Computed values

As measured, P4O6 (P21/m) has a formation enthalpy of -1600 kJ/mol (bomb combustion calorimetry). HSE06+D3 gives diphosphorus trioxide (P$_2$O$_3$) (P2$_1$, No. 4) an E$_f$ of -1.7 eV per atom. r2SCAN predicts that the copper palladium oxide CuPdO$_2$ (Pmmm, No. 47) has an elastic shear modulus of 37 GPa and an E of 103 GPa. r2SCAN+rVV10 gives K$_2$Y$_4$C$_6$Te$_5$ (P$\bar{3}$m1, No. 164) a magnetic moment of 0.0 μB/atom. r2SCAN gives dititanium carbide (Ti$_2$C) (P$\bar{3}$m1, No. 164) an elastic shear modulus of 54 GPa and an E of 143 GPa. r2SCAN+rVV10 gives the Zn$_2$Ge$_2$Te$_5$ (0001) surface (P$\bar{3}$m1, No. 164) a WF of 6.0 eV. r2SCAN predicts that MgIr2Al (Fm-3m) has a volume per atom of 14 Å^3/atom. HSE06 gives the bismuth magnesium telluride Bi$_2$Mg$_{15}$Te$_{12}$ (R$\bar{3}$, No. 148) a calculated minimum direct band gap of 2.42 eV and a calculated E$_g$^SOC of 2.07 eV. r2SCAN+rVV10 gives ordered Mg$_{0.2}$Cd$_{0.4}$Zn$_{0.4}$Se (I$\bar{4}$m2, No. 119) a magnetic moment of 0.0 μB/atom.